intermetallic MnNi3Pd [I4mm, #107] by MACE-MPA-0 (machine-learned potential) (remark: without LO-TO splitting) => highest optical phonon frequency at Γ 219 cm^-1
nickeline (NiAs) [P63/mmc], +2.25% biaxial strain in the (0001) plane by PBEsol => average DOS within approximately ±0.2 eV of the Fermi level 0.627 states/eV per atom, mean Fermi speed 5.158 10⁵ m/s, E_strain 10.01 meV per atom, average of the two in-plane principal stresses (tension taken as positive) 5.086 GPa
tantalum cobalt telluride (TaCoTe2) [P21/c, #14], at 1.5 GPa by r2SCAN+D3(BJ) => unit-cell parameter a 8.020 Å, b 6.228 Å, c-axis lattice parameter 7.685 Å, density ρ 9.550 g/cm3, mean NN distance 2.529 Å, minimum first-shell distance around Co 2.459 Å [experiment: TaCoTe2 (P21/c): a = 8.152, b = 6.265, c = 7.795 Å (298 K, powder X-ray diffraction, on the paper's own axes)]
calcium magnesium sulfide (Ca3MgS4) [Cmmm, #65] by LDA => strong-absorption onset (α = 10 μm⁻¹) 3.334 eV, optical reflectance for 589 nm light 20.00 %, RI at 589 nm 2.618, k at 589 nm 0.000, RI at 193 nm 2.228, k at 193 nm 1.966
RaAg2SiTe4 [I222] by mBEEF (remark: doubtful: it includes the strain energy of another functional's geometry) => E_form -0.63 eV/atom
ZrTaGa4 [P6/mmm] by PBEsol => softest optical mode frequency at q = 0 (negative if unstable) 74.43 cm^-1
intermetallic Hf5Mn4Cu [P4/mmm, #123] by HSEsol => computed band gap 0.00 eV
COSe [R3m, #160] by HSE06+D3(BJ) => computed minimum direct band gap 5.312 eV, Voigt–Reuss–Hill shear modulus 3.88 GPa, Young's modulus E in the Hill approximation 9.69 GPa, stiffness matrix element C11 9.95 GPa, stiffness matrix element C12 3.78 GPa, stiffness matrix element C13 1.12 GPa